We ran DFT-PBEsol on Lu2Ge2O5 (P-3m1) (at 2 GPa) and found that its volume per atom is 13.7 Å³ per atom. We ran DFT (r2SCAN) on TiHfNbN3 (P3m1, trigonal) (fixed TiTaNbN3 cell) and found that its DOS within ~0.2 eV of E_F is 0.363 states/eV per atom. We ran DFT (r2SCAN) on L12 AuCu3 (-0.8% biaxial strain parallel to (001)) and found that its DOS within ~0.2 eV of E_F is 0.274 states/eV per atom, its total energy per atom referenced to zero strain is 0.855 meV/atom and its mean in-plane stress (negative in compression) is -1.281 GPa. When HfTa2N3 (P2/m, monoclinic) is calculated with DFT-PBE, the formation energy is -1.16 eV/atom. We ran r²SCAN+D3(BJ) on Cs2PdI6 (Fm-3m, cubic) (uniaxially strained by +2% along [110]) (remark: without LO-TO splitting) and found that its ω_max(Γ) is 198 1/cm. We ran PET-OMat-S (machine-learned potential) on CdCoO2 (Pmc2_1, orthorhombic) (remark: without LO-TO splitting) and found that its ω_max(Γ) is 501 1/cm. When ZrC (P63/mmc) (at 15 GPa) is calculated with DFT-PBE, the volume per atom is 12.2 Å³ per atom. In experiments on ZrC (Fm-3m) at ambient pressure, the volume is 12.98 Å³/atom (298 K, diffraction). When Mg2GaAl3O8 (Cm, monoclinic) (uniaxially strained by -0.75% along [010]) is calculated with DFT-PBEsol, the cell length a is 16.89 Å, the lattice parameter b is 3.090 Å, the c-axis length is 5.418 Å, the crystal density is 3.865 g/cm3, the nearest-neighbor distance averaged over all atoms is 1.904 Å and the smallest first-neighbour distance of aluminum is 1.757 Å. We ran SCAN on wurtzite lithium chloride (-1.6% biaxial strain parallel to (0001)) and found that its volume per atom is 20.0 Å³ per atom. In the lab, unstrained LiCl (Fm-3m) shows a volume of 17.00 Å³/atom (diffraction). When Y2ScInN4 (R3m, rhombohedral) (+2.4% equibiaxial strain in (11-20), other strain components zero) is calculated with DFT-PBEsol, the nearest-neighbor distance averaged over all atoms is 2.361 Å, the smallest first-neighbour distance of nitrogen is 2.291 Å and the longest N bond length in the first coordination shell is 2.471 Å. We ran DFT (r2SCAN) on ordered Ge0.0625Si0.9375 (Amm2, orthorhombic) (+0.5% biaxial strain parallel to (010)) (remark: doubtful) and found that its average electron effective mass is 0.26 m_e. When InB3O6 (C2, monoclinic) is calculated with DFT-PBEsol, the volume per atom is 12.3 Å³ per atom. We ran DFT-PBEsol on MnB2 (manganese diboride) (P6/mmm, hexagonal) (-0.8% biaxial strain parallel to (0001)) and found that its volume per atom is 7.4 Å³ per atom. When unstrained MnB2 (P6/mmm) is measured, the volume is 7.93 Å³/atom (diffraction). We ran WC on BeZn3Te4 (P3m1, trigonal) and found that its calculated E_g (direct) is 1.523 eV. We ran DFT-PBE on Hf5NbC3N3 (P3m1, trigonal) (+1% biaxial strain parallel to (0001)) and found that its volume per atom is 12.1 Å³ per atom. When CaPbO3 (calcium metaplumbate) (I4/mcm, tetragonal) is calculated with DFT (r2SCAN), the volume per atom is 14.1 Å³ per atom.